Simulation summary

[PBE] Ni2AgGe in Fm-3m, #225, on the lattice of Ni2AgSn: DOS within ~0.2 eV of E_F = 0.699 states/eV per atom, Fermi-surface average of v_F = 4.773 10⁵ m/s, maximum local spin moment = 0.000 μB
[PBEsol] cristobalite-type boron arsenate in I-4, #82: K_0 = 52 GPa; vs lab value: bulk modulus = 49 GPa (powder, high-pressure X-ray diffraction)